Calculated properties

Q: What does vdW-DF2 give for B19 MoIr (under biaxial strain of -2% in the (001) plane)?
A: The volume per atom is 15.7 Å3/atom.
Measurements on unstrained MoIr (Pmma) find a volume of 14.64 Å³/atom (diffraction).

Q: What does DFT-r2SCAN give for tetragonal K5AgO2Te (P4/mmm)?
A: The volume per atom is 29.9 Å3/atom.

Task: estimate the HISS result for rhombohedral Al5N2P3 (R3m) (under uniaxial strain of -0.8% in the [11-20] direction).
Answer: volume per atom 15.8 Å3/atom

Q: What does MACE-MPA-0 (machine-learned potential) give for cubic Zn4N (Pm-3m)?
A: The volume per atom is 13.9 Å3/atom.

Task: estimate the DFT (LDA) result for cubic ZrAuAl (F-43m).
Answer: volume per atom 19.9 Å3/atom

Task: estimate the PET-OMat-S (machine-learned potential) result for rhombohedral CsYSTe (R3m).
Answer: volume per atom 34.4 Å3/atom

Task: estimate the DFT-r2SCAN result for tetragonal Sr2ScTaO6 (I4/m).
Answer: volume per atom 13.1 Å3/atom

Task: estimate the DFT-r2SCAN result for rhombohedral Lu2YAlO6 (R-3).
Answer: volume per atom 12.3 Å3/atom